When vacancy-ordered double perovskite cesium hexabromostannate [Fm-3m] is calculated with PBE+D3, the theoretical bandgap energy is 1.4 eV.

When the (100) surface plane of InAlO3 [C2/m] (12.8 Å film) is calculated with HSE, the theoretical bandgap energy is 3.9 eV.

We ran GGA-PBE on YInGa2Al2N6 [Cm] and found that its theoretical bandgap energy is 1.5 eV.

We ran GGA-PBEsol on GaAl2 [C2/m] and found that its theoretical bandgap energy is 0.0 eV.

We ran HSE06@PBE on a sheet of tetragonal BiOCl [P4/nmm] (2 layers) and found that its theoretical bandgap energy is 3.7 eV. When BiOCl (P4/nmm) is measured, the optical gap is 3.36 eV (at an unstated temperature, by diffuse reflectance, on a powder of 21 nm crystallites).

When Sn2S3Se [Cm] is calculated with PBE+D3, the theoretical bandgap energy is 1.1 eV.

When the (010) surface of In2O3 [Pbcn] (5.5 Å film) is calculated with GGA-PBEsol, the theoretical bandgap energy is 0.7 eV. In experiments on bulk In2O3 (Ia-3), the band gap is 2.8 eV (indirect).

When the (110) surface of chalcopyrite CuGaSe2 [I-42d] (17.7 Å film) is calculated with HSE, the theoretical bandgap energy is 1.8 eV. Experiment gives bulk CuGaSe2 (I-42d) a band gap of 1.69 eV (single crystal, listed with 7.7 K photoluminescence data).